{"compound": "Bi3SbIn4O12", "space_group": "Pm, monoclinic", "method": "r2SCAN", "ρ [g/cm3]": 8.498, "average distance from each atom to its closest neighbor [angstrom]": 2.142, "unit cell dimension a [angstrom]": 5.561, "b-axis length [angstrom]": 8.101, "lattice constant c [angstrom]": 6.073, "β (conventional cell) [°]": 90.73}
{"compound": "Mg3MnFe2Pt6", "space_group": "Cmmm", "method": "r2SCAN", "remark": "not the ground state", "ρ [g/cm3]": 13.02, "average distance from each atom to its closest neighbor [angstrom]": 2.680, "unit cell dimension a [angstrom]": 4.110, "b-axis length [angstrom]": 12.31, "lattice constant c [angstrom]": 7.105, "mean Fe–neighbor distance (12 nearest neighbors) [angstrom]": 2.740}
{"compound": "Ba4Mg3ZnAl2", "space_group": "Cm, monoclinic", "method": "r2SCAN", "ρ [g/cm3]": 3.631, "average distance from each atom to its closest neighbor [angstrom]": 3.117, "unit cell dimension a [angstrom]": 7.861, "b-axis length [angstrom]": 11.25, "lattice constant c [angstrom]": 7.854, "β (conventional cell) [°]": 102.4}
{"compound": "NiZn2Si", "space_group": "I4/mmm", "method": "r2SCAN", "ρ [g/cm3]": 7.199, "average distance from each atom to its closest neighbor [angstrom]": 2.553, "unit cell dimension a [angstrom]": 3.611, "lattice constant c [angstrom]": 7.699, "⟨d_NN⟩ (Zn site, 12-fold coordination) [angstrom]": 2.610}
{"compound": "LiRuIn2", "space_group": "Fm-3m", "method": "r2SCAN", "ρ [g/cm3]": 8.304, "average distance from each atom to its closest neighbor [angstrom]": 2.799, "unit cell dimension a [angstrom]": 6.464, "⟨d_NN⟩ (Ru site, 8-fold coordination) [angstrom]": 2.799, "expt.": "a = 6.439 Å (diffraction)"}
{"compound": "ZrSe", "space_group": "Cmcm, orthorhombic", "method": "PBEsol", "ρ [g/cm3]": 7.336, "average distance from each atom to its closest neighbor [angstrom]": 2.724, "unit cell dimension a [angstrom]": 3.470, "b-axis length [angstrom]": 6.020, "lattice constant c [angstrom]": 7.377, "shortest interatomic distance involving Zr [angstrom]": 2.724}
{"compound": "Mg2Hg3Zn3Se8", "space_group": "P3m1, trigonal", "method": "r2SCAN", "ρ [g/cm3]": 5.875, "average distance from each atom to its closest neighbor [angstrom]": 2.541, "unit cell dimension a [angstrom]": 4.181, "lattice constant c [angstrom]": 27.60, "⟨d_NN⟩ (Se site, 4-fold coordination) [angstrom]": 2.572}
{"compound": "V2In2N", "space_group": "R-3m", "method": "r2SCAN", "ρ [g/cm3]": 7.301, "average distance from each atom to its closest neighbor [angstrom]": 2.337, "unit cell dimension a [angstrom]": 3.158, "lattice constant c [angstrom]": 27.30, "⟨d_NN⟩ (V site, 3-fold coordination) [angstrom]": 2.016}
{"compound": "Ag2AlBTeSe3", "space_group": "P1, triclinic", "method": "PBEsol", "ρ [g/cm3]": 5.747, "average distance from each atom to its closest neighbor [angstrom]": 2.272, "unit cell dimension a [angstrom]": 5.751, "b-axis length [angstrom]": 5.959, "lattice constant c [angstrom]": 6.554, "average distance between each Se atom and its closest neighbour [angstrom]": 2.070}
{"compound": "CaSi3Ge", "space_group": "Fmm2, orthorhombic", "method": "PBEsol", "ρ [g/cm3]": 3.455, "average distance from each atom to its closest neighbor [angstrom]": 2.612, "unit cell dimension a [angstrom]": 6.099, "b-axis length [angstrom]": 6.980, "lattice constant c [angstrom]": 8.894, "avg. 1NN shell distance (Si site) [angstrom]": 2.816}
{"compound": "cubic cesium hafnium bromide", "method": "HSE06", "ρ [g/cm3]": 4.450, "average distance from each atom to its closest neighbor [angstrom]": 2.903, "unit cell dimension a [angstrom]": 11.13, "avg. 1NN shell distance (Br site) [angstrom]": 2.608, "expt.": "a = 10.91 Å (K2PtCl6 type)"}
{"compound": "ordered LaAl1.5Ga0.5", "space_group": "Pmm2, orthorhombic", "method": "r2SCAN", "ρ [g/cm3]": 4.698, "average distance from each atom to its closest neighbor [angstrom]": 2.810, "unit cell dimension a [angstrom]": 4.406, "b-axis length [angstrom]": 4.500, "lattice constant c [angstrom]": 7.637, "⟨d_NN⟩ (Ga site, 3-fold coordination) [angstrom]": 2.528}
{"compound": "PbHg2MgS4", "space_group": "I-4, tetragonal", "method": "PBEsol", "ρ [g/cm3]": 5.931, "average distance from each atom to its closest neighbor [angstrom]": 2.526, "unit cell dimension a [angstrom]": 5.960, "lattice constant c [angstrom]": 11.99, "mean S–neighbor distance (4 nearest neighbors) [angstrom]": 2.593}
{"compound": "AgCuBr6", "space_group": "R-3, rhombohedral", "method": "r2SCAN", "remark": "doubtful", "ρ [g/cm3]": 5.005}
{"compound": "HfSc5Ru4Ga2", "space_group": "I4/mmm, tetragonal", "method": "r2SCAN", "ρ [g/cm3]": 7.633, "average distance from each atom to its closest neighbor [angstrom]": 2.780, "unit cell dimension a [angstrom]": 4.603, "lattice constant c [angstrom]": 19.45, "mean Sc–neighbor distance (14 nearest neighbors) [angstrom]": 3.007, "mean Hf–neighbor distance (14 nearest neighbors) [angstrom]": 2.975}
{"compound": "CaCuAl4Ge2", "space_group": "R-3m, rhombohedral", "method": "r2SCAN", "ρ [g/cm3]": 3.847, "average distance from each atom to its closest neighbor [angstrom]": 2.570, "unit cell dimension a [angstrom]": 4.112, "lattice constant c [angstrom]": 31.55, "⟨d_NN⟩ (Cu site, 8-fold coordination) [angstrom]": 2.497}